At the r²SCAN level, cubic titanium indium oxide Ti3InO in Pm-3m shows a net spin moment of 0.58 Bohr magnetons per atom.
According to HSE, monoclinic intermetallic Y4ZrTiZn6 in C2/m has a net spin moment of 0.03 Bohr magnetons per atom.
At the LDA level, L12-ordered CoPt3 (ε_biax = +3% in the (001) plane) shows a net spin moment of 0.73 Bohr magnetons per atom. Measurements on unstrained Co0.25Pt0.75 (Pm-3m) find a saturation moment per atom of 0.7 μB.
At the AK13 level, cubic barium iron tantalum oxide Ba2FeTaO6 in Fm-3m (remark: not the ground state) shows a net spin moment of 0.50 Bohr magnetons per atom.
According to r2SCAN+rVV10, monoclinic intermetallic CoSn in P21/m (at the lattice parameters of AuSn) has a net spin moment of 0.87 Bohr magnetons per atom.
According to LDA, cubic cobalt manganese antimonide Co2MnSb in Fm-3m (at the lattice parameters of Co2MnGa) has a net spin moment of 1.17 Bohr magnetons per atom.
At the HISS level, trigonal intermetallic Li3CeBi2 in P-3m1 (ε_biax = +1.5% in the (10-10) plane) shows a net spin moment of 0.17 Bohr magnetons per atom.
According to r2SCAN+rVV10, tetragonal intermetallic Ti2Co in I4/mmm has a net spin moment of 0.18 Bohr magnetons per atom.
At the optB86b-vdW level, Ni6SiGa in P4/mmm shows a net spin moment of 0.12 Bohr magnetons per atom.
At the PBEsol+U level, rhombohedral silver copper fluoride AgCuF6 in R-3 (remark: doubtful: a missing or small moment may come from starting with too little spin, or none) shows a net spin moment of 0.00 Bohr magnetons per atom.
According to BLYP, rhombohedral Mn1 O3 Si1 in R-3 has a net spin moment of 0.00 Bohr magnetons per atom.
At the r2SCAN-L level, orthorhombic iron platinum boride FePt3B2 in Fmm2 (at the lattice parameters of FeNi3B2) shows a net spin moment of 0.22 Bohr magnetons per atom.
At the rMS-RPBEl level, B2 NiMn (ε_[001] = +1.5%, uniaxial) shows a net spin moment of 2.36 Bohr magnetons per atom.
According to GGA-PBEsol, orthorhombic Mn7 S3 Te4 in Imm2 (at the lattice parameters of Zn7S3Te4) has a net spin moment of 2.23 Bohr magnetons per atom.
At the HSE level, cubic intermetallic CeAg2Ga in Fm-3m shows a net spin moment of 0.27 Bohr magnetons per atom.
At the LDA level, D03 Fe3Ga in Fm-3m shows a net spin moment of 1.48 Bohr magnetons per atom.